Computed values

| Formula | Symmetry | Case | Theory | Remark | Result | expt. |
|---|---|---|---|---|---|---|
| HfSnO4 | P2/c | -3.6% biaxial strain in the (010) plane | HSE06@PBE | - | calculated band gap E$_{g}$ 5.05 eV | - |
| LiCoGe$_{2}$O$_{6}$ | #15 | - | r²SCAN | - | magnetization M 0.00 μB per atom | - |
| CrB-type ZrSi | - | -2.25% biaxial strain in the (010) plane | DFT-LDA | - | atomic volume 16.3 A^3/atom | unstrained ZrSi (Cmcm): volume 17.49 Å³/atom (diffraction) |
| Ge$_{4}$TeSe$_{3}$ | #160 | +2.4% uniaxial strain along [0001] | GGA-PBEsol | - | atomic volume 23.5 A^3/atom | - |
| CaCuOS | #47 | - | GGA-PBEsol | - | atomic volume 16.3 A^3/atom | - |
| Ag$_{5}$FCl$_{4}$ | #139 | +2% biaxial strain in the (100) plane | DFT-LDA | - | calculated band gap E$_{g}$ 0.00 eV | - |
| FePtNi$_{2}$ | #166 | -0.5% uniaxial strain along [0001] | SevenNet-l3i5 (machine-learned potential) | - | strain-induced change in total energy 0.280 meV/atom; uniaxial tensile stress (negative in compression) -1.440 GPa | - |
| Hf$_{3}$SSe$_{4}$Te | #156 | - | PBE+D3(BJ) | - | ΔE$_{f}$ -1.30 eV atom⁻¹ | - |
| Ba$_{2}$GeO$_{4}$ | #62 | - | rigid-ion Morse (force field) | - | atomic volume 17.5 A^3/atom | - |
| TeO2 | P43212 | -0.8% biaxial strain in the (001) plane | HSE06@PBE | - | calculated band gap E$_{g}$ 3.94 eV | unstrained TeO2 (α, P41212): optical gap 3.75 eV |
| Sc5InN6 | C2/m | +0.8% biaxial strain in the (001) plane | GGA-PBE | - | longest In–neighbour distance in the first coordination sphere 2.350 Å; lattice strain Δd/d$_{0}$ of the (001) planes -0.524 % | - |
| SrAl$_{2}$ZrO$_{6}$ | #123 | at 2 GPa | r2SCAN+D3(BJ) | - | CBM effective mass 0.64 m₀ | - |
| BaSr$_{2}$Sn$_{3}$O$_{6}$ | #5 | -2.4% biaxial strain in the (001) plane | r²SCAN | - | strain-induced change in total energy 8.332 meV/atom; mean in-plane stress σ$_{∥}$ (positive = tensile) -3.363 GPa | - |
| AuBiH$_{4}$ | #65 | - | vdW-DF-cx | doubtful: it includes the strain energy of another functional's geometry | ΔE$_{f}$ 0.47 eV atom⁻¹ | - |
| BaZn | #221 | - | GGA-PBE | - | elastic-constant Debye temperature T$_{D}$ 181.2 K | - |
| Ba2HfZrO6 | Fm-3m | at 3 GPa | GGA-PBEsol | - | calculated minimum vertical band gap 3.332 eV | - |